CuPN2 (I-42d): calculated and measured properties

Lattice constant c. Calculations give 7.745 Å with LDA, 7.621 Å with HSE06, 7.671 Å with r²SCAN and 7.756 Å with PBEsol. In the lab it is 7.616 Å (powder X-ray diffraction).

Lattice constant a. Calculations give 4.483 Å with HSE06, 4.372 Å with LDA, 4.417 Å with PBEsol and 4.46 Å with r²SCAN. Experiment gives 4.503 Å (powder X-ray diffraction).